DFT results

[r2SCAN+rVV10+SOC] Ta3Tl in P4/mmm: mean atomic volume = 18.6 A^3/atom
[HSE06] Ca3GeO in Imma, +1.5% biaxial strain in the (001) plane: theoretical VBM–CBM gap = 0.59 eV [measured: unstrained Ca3GeO (Imma): band gap 0.8 eV (powder, diffuse reflectance)]
[PET-OMAD-S (machine-learned potential)] NaSrP in F-43m: min. optical phonon freq. at Γ (imag. as negative) = 158.6 cm-1
[HISS] ordered Cs0.25Rb0.25K0.5I in P2/m: mean atomic volume = 49.7 A^3/atom
[HSEsol] Y6MoO12 in R-3, -1.5% uniaxial strain along [11-20]: theoretical direct gap E_g,dir = 3.678 eV
[PBEsol] ordered AuIn0.5Ga0.5Te2 in I-42m, on the lattice of Ag2InGaTe4: theoretical VBM–CBM gap = 0.00 eV
[PBEsol0+SOC] ordered In0.6Al0.4As0.2Sb0.8 in R3m: theoretical VBM–CBM gap = 0.66 eV
[PET-OMat-S (machine-learned potential)] Y2TiRh3 in P4/mmm: ΔE_f = -0.77 eV/atom
[r2SCAN] Si3Se4 in Pbam, -1.6% uniaxial strain along [010]: min. optical phonon freq. at Γ (imag. as negative) = 39.31 cm-1
[SevenNet-l3i5 (machine-learned potential)] ordered Ti3W0.5Mo0.5C2 in R3m: ΔE_f = -0.61 eV/atom
[PBEsol] silver(I) hexafluoroantimonate in R-3, at 6 GPa: volumetric change = -25.46 %
[r2SCAN+D3(BJ)] K2HfTeO6 in Fm-3m: min. optical phonon freq. at Γ (imag. as negative) = 144.4 cm-1, orientationally averaged electronic relative permittivity ε_r,∞ = 3.839, mean long-wavelength refractive index = 1.959, birefringence Δn (n_e − n_o) = 0.000
[PBEsol] TiTe4 in P4/mcc: ΔE_f = -0.45 eV/atom
[r2SCAN] Hf2Sn2O in P-3m1: mean atomic volume = 20.2 A^3/atom
[r2SCAN+SOC] La2CdSi in Pmmm: DOS near E_F (about ±0.2 eV) = 0.717 states/eV per atom
[r2SCAN] ZrCrN in P4/nmm: DOS near E_F (about ±0.2 eV) = 0.536 states/eV per atom